First-principles data

| compound | space group | system | functional | remark | result | measured |
|---|---|---|---|---|---|---|
| ordered TiTa₀.₅Nb₀.₅CuAl₅ | I4/mmm, #139 | - | r²SCAN | - | bulk modulus 121 GPa | - |
| Hf2Au4Cd3 | P-3m1 | - | PBEsol | - | lowest optical phonon at the zone centre (negative if imaginary) 43.56 cm⁻¹ | - |
| MgCu₂SiS₂TeSe | P1, #1 | - | PET-OMat-S (machine-learned potential) | - | energy relative to the Cm order with 67% unlike pairs 14.42 meV/atom | - |
| KGaS2 | I-42d | - | r²SCAN | - | electron effective mass 0.40 m_e | - |
| FeCoAl2 | P4/mmm | - | PBEsol | - | magnetic moment 0.12 μB/atom | - |
| C₁₄H₁₀Br₄FeS₉ | P1̄, #2 | 2 GPa | rVV10+SOC | - | largest spin moment on one atom 3.597 μB; largest orbital moment on one atom, in size 0.071 μB | - |
| Mg₂Ag₃Cd₃ | P6̄m2, #187 | uniaxial ε_[11̄00] = +1.6%, ε_⊥ = 0 | r²SCAN | - | density of states within about 0.2 eV of the Fermi level 0.301 states/eV per atom; energy relative to the unstrained cell 1.376 meV/atom; uniaxial stress, positive in tension 1.687 GPa | - |
| Fe₅Co₂Pt₂Ni | P4mm, #99 | (100) in-plane biaxial strain of -1.2% | SevenNet-l3i5 (machine-learned potential) | - | volume 12.1 Å³/atom | - |
| Pb₂SiS₄ (lead thiosilicate) | P2₁/m, #11 | - | WC | doubtful | hole mass (harmonic mean over directions) 0.618 m_e | - |
| Sc2FeIr2CoAl2 | P-4m2 | - | r²SCAN | doubtful: it includes the strain energy of another functional's geometry | formation energy -0.67 eV/atom | - |
| CaSnCl4 | C2/m | - | TASK | - | calculated band gap 4.25 eV | - |
| TiSeHBr | R3m, #160 | - | rev-vdW-DF2 | without LO-TO splitting | highest zone-center phonon 1099 cm-1 | - |
| SrPtGa₂Si | I4mm, #107 | 10 GPa | r²SCAN | - | change in volume -9.007 % | - |
| SiO₂ (silica) | P6₃22, #182 | -1% [11̄00] uniaxial strain | non-SCC DFTB (tight binding) | - | volume 14.6 Å³/atom | unstrained SiO2 (P3221): volume 12.55 Å³/atom (diffraction) |
| YbFe₂Ge₂ | I4/mmm, #139 | AFM, alternating (110) planes | PBEsol | - | volume 15.5 Å³/atom | - |
| Na2MgH4 | I4/mmm | - | HSE06 | - | lowest optical phonon at the zone centre (negative if imaginary) 97.51 cm⁻¹ | - |
| TaCo₄Au | F4̄3m, #216 | without spin polarization | HSEsol | - | density of states within about 0.2 eV of the Fermi level 1.007 states/eV per atom | - |
| CsMg₄SbAs₂ | P4/mmm, #123 | (100) in-plane biaxial strain of +2% | PET-OMat-S (machine-learned potential) | - | energy relative to the unstrained cell 3.740 meV/atom; mean in-plane stress, positive in tension 0.988 GPa | - |
| Pd₉CoSn₂ | P4/mmm, #123 | - | r²SCAN | - | density 11.19 g/cm³; mean distance to the nearest neighbour 2.768 Å; lattice constant a 3.979 Å; lattice constant c 11.76 Å; mean distance from the Co site to its 12 nearest neighbours 2.754 Å | - |
| KTlCdSnS₄ | I222, #23 | - | PBEsol | - | volume 24.7 Å³/atom | - |
| IrRhGe4 | P4/mmm | - | PET-OMAD-S (machine-learned potential) | - | volume 16.9 Å³/atom | - |
| tetragonal barium molybdate | - | - | PET-MAD-S 1.6 (machine-learned potential) | - | volume 16.8 Å³/atom | volume 16.67 Å³/atom (298 K, diffraction) |
| EuCuSF | P4/nmm | +2% uniaxial strain along [001] | r²SCAN | - | magnetic moment 1.75 μB/atom | - |
| AgRhSi₂ | P2₁/m, #11 | - | HSEsol | - | volume 15.2 Å³/atom | - |